Simulation summary

compound	symmetry	functional	V/N [A^3/atom]	observed
Ga₄AuNa₃Si₈O₂₄	P2	r2SCAN meta-GGA	11	-
RuNi₂Si₆	P-3m1	r2SCAN meta-GGA	14	-
Ni2Pt2Zn3Ge	P4/mmm	r2SCAN meta-GGA	13	-
HgAg₂GeTeS₃	Cm	r2SCAN+rVV10	24	-
VTaO₅	P4/n	r2SCAN+U+rVV10	13	VTaO5 (Pnma): volume = 16.19 Å³/atom (diffraction)
ordered Rb₀.₅Na₀.₅DyO₂	R-3m	r2SCAN meta-GGA	15	-
NiZn3	P63/mmc	r2SCAN meta-GGA	13	-
Ta₂NF₇	C2/m	HSE06 hybrid DFT	15	-
TaNaCs₂Te₄	P4₂/nnm	r2SCAN+rVV10	42	-
Ni₃Lu₄Si₂PI	P-6m2	r2SCAN meta-GGA	19	-
InTa₄Zr₂C₄Sb	P3m1	r2SCAN meta-GGA	15	-
MgPH	C2	HSE06 hybrid DFT	17	-